Simulation summary

β-Sn (I41/amd, tetragonal); r2SCAN; volume: 28 Å³/atom [measured: volume = 27.05 Å³/atom (diffraction)]
TiVCr2N4 (Pmm2); PET-OMat-S (machine-learned potential); volume: 9 Å³/atom
monoclinic C2H8FN4O4P (Cc, monoclinic); rVV10; volume: 9 Å³/atom [measured: volume = 9.40 Å³/atom (120 K, diffraction)]
orthorhombic Al2O5Sr2 (Immm, orthorhombic); MACE-MPA-0 (machine-learned potential); volume: 20 Å³/atom
orthorhombic S2TeY2 (Immm, orthorhombic); PET-OMat-S (machine-learned potential); volume: 30 Å³/atom
trigonal Hg3S2Te2Zn (P3m1, trigonal), biaxially strained by -2.4% in the (0001) plane; vdW-DF2; volume: 32 Å³/atom
hexagonal GeNiY (P63/mmc, hexagonal); PBEsol; volume: 18 Å³/atom
triclinic C24H15F6O8PSe8 (P-1, triclinic); rVV10; volume: 12 Å³/atom
monoclinic Co3MnPt2 (C2/m, monoclinic); PBEsol; volume: 12 Å³/atom
cubic O2S (Fm-3m, cubic); LDA; volume: 10 Å³/atom [measured: O2S (Aea2): volume = 18.45 Å³/atom (143 K, diffraction)]
orthorhombic As4MoNb2W (Pmm2, orthorhombic); r2SCAN; volume: 17 Å³/atom
C24H12 (P21/c), at 6 GPa; rVV10; volume: 8 Å³/atom [measured: C24H12 (P21/c) at ambient pressure: volume = 9.92 Å³/atom (diffraction)]
orthorhombic Ba3O4Zn (Amm2, orthorhombic); PBEsol; volume: 21 Å³/atom
monoclinic Mg2N3Nb (C2/c, monoclinic); PET-OMat-S (machine-learned potential); volume: 13 Å³/atom
Mg3Ag2P2S (P4/mmm); SevenNet-l3i5 (machine-learned potential); volume: 18 Å³/atom
Li8SnSiO8 (Amm2); PET-OMAD-S+D3(BJ) (machine-learned potential); volume: 9 Å³/atom